Computed values

When LiFe₂(PO₄)₂ [Cm] is calculated with r²SCAN+U, the atomic volume is 10.4 Å^3/atom.

We ran r²SCAN on ordered NaGa₀.₅Al₀.₅Te₂ [I4̄2m] and found that its formation energy from the elements is -0.77 eV atom⁻¹.

When GdZrReB₆ [Pmma] is calculated with r²SCAN, the bulk modulus is 236 GPa.

When FeAl₂I₈ [C2/m] is calculated with r²SCAN+U+rVV10, the computed direct band gap is 2.47 eV.

We ran r²SCAN+rVV10 on Cs2HfO3 [Cmcm] and found that its magnetization M is 0.00 μB/atom.

When LiCa2AuO4 [P4/mmm] is calculated with r²SCAN, the atomic volume is 12.3 Å^3/atom.

When PbS [P63/mmc] is calculated with HSE06, the computed bandgap energy is 0.43 eV. Measurements on PbS (Fm-3m) find a band gap of 0.42 eV (300 K).

We ran PBEsol+DMFT at 600 K with a fixed double counting on Fe₇GaN₂ [Fm3̄m] and found that its percentage of magnetic-ion-derived states at the poorer edge of the DMFT gap E_g, reported as 0 if E_g is zero or set by a wide band is 0.0 % and its DMFT lasting moment m averaged over the Fe sites is 1.5 Bohr magnetons.

We ran PBE on Cu₃TaSe₂S₂ [Cmm2] and found that its crystallographic density D_x is 5.50 g/cc, its energy relative to competing phases is -2 meV atom⁻¹ and its crystal binding energy relative to isolated atoms is 4.33 eV atom⁻¹.

We ran r²SCAN on EuMgTcH₆ [F4̄3m] and found that its formation energy from the elements is -0.39 eV atom⁻¹.

We ran r²SCAN+U on CoO₂ [Pna2₁] and found that its formation energy from the elements is -0.64 eV atom⁻¹.

When BeNiF₅ [P1] is calculated with r²SCAN+U, the computed direct band gap is 1.03 eV.

We ran r²SCAN+U on Ni₇O₈ [Fm3̄m] and found that its formation energy from the elements is -1.17 eV atom⁻¹.

When UReOs [Cmcm] is calculated with r²SCAN, the atomic volume is 18.1 Å^3/atom.

When MgNiRh2B [P4/mmm] is calculated with r²SCAN, the crystallographic density D_x is 7.82 g/cc, the energy relative to competing phases is 77 meV atom⁻¹, the crystal binding energy relative to isolated atoms is 5.09 eV atom⁻¹ and the N(E_F) is 0.41 per eV per atom.

We ran r²SCAN+rVV10 on NbCl₅ [P1̄] and found that its atomic volume is 25.9 Å^3/atom. Experimentally, NbCl5 (C2/m) has a volume of 26.79 Å³/atom (diffraction).

When Sr₃FeRuO₇ [I4mm] is calculated with r²SCAN+U, the magnetization M is 0.00 μB/atom.

We ran r²SCAN on CeRe₅B₄ [P2/m] and found that its bulk modulus is 254 GPa.

When TiH [P6₃/mmc] is calculated with r²SCAN, the atomic volume is 9.3 Å^3/atom.

When MnO₂ [Pbcn] is calculated with r²SCAN+U+rVV10, the atomic volume is 9.1 Å^3/atom. Experimentally, MnO2 (P42/mnm) has a volume of 9.26 Å³/atom (diffraction).

We ran r²SCAN on Ta₃MnNi₂Si₃ [Amm2] and found that its atomic volume is 13.6 Å^3/atom.

We ran r²SCAN on ScRhPt₂ [P4/mmm] and found that its bulk modulus is 216 GPa.

When CdSbAsO₆ [P312] is calculated with HSE06, the computed direct band gap is 4.15 eV.

When Sr₂MnInO₅ [Ima2] is calculated with r²SCAN+U, the formation energy from the elements is -2.52 eV atom⁻¹.